Calculated properties

[DFT-LDA] spinel titanium disulfide: bulk modulus = 59 GPa [experimental value: TiS2 (P-3m1): bulk modulus 45.9 GPa (by x-ray diffraction under pressure)]
[DFT (PBEsol)] TeSe₃O₈ (C2): bulk modulus = 30 GPa
[SevenNet-l3i5 (machine-learned potential)] Sc₃Cd₃As₃Se₂S (Cm): bulk modulus = 48 GPa
[DFT (PBEsol)] AlGa₂PSb₂ (Imm2): bulk modulus = 62 GPa
[PET-OMat-S (machine-learned potential)] AlPd₂Sr (Pmmn): bulk modulus = 51 GPa
[PET-OMAD-S (machine-learned potential)] Ga₃Nb₃Ti₃Zr₂Hf (Cmm2): bulk modulus = 115 GPa
[Stillinger-Weber (force field)] ordered Cd₀.₇₅Zn₀.₂₅S₀.₁₂₅Se₀.₈₇₅ (P3m1): bulk modulus = 58 GPa
[PET-OMAD-S (machine-learned potential)] TiW (P4/nmm): bulk modulus = 162 GPa